DFT results

r2SCAN gives monoclinic HgZn2Sb3 [P21/c] a bulk modulus of 48 GPa.

r²SCAN+rVV10 gives tetragonal BiCuOSe [P4/nmm] a bulk modulus of 91 GPa. Experiment gives BiCuOSe (P4/nmm) a bulk modulus of 83 GPa (powder, synchrotron XRD in diamond anvil cell).

r2SCAN gives epsilon-CoSi a bulk modulus of 247 GPa. As measured, CoSi (P213) has a bulk modulus of 207 GPa.

r²SCAN+U gives rhombohedral V3MoO6 [R3] a bulk modulus of 216 GPa.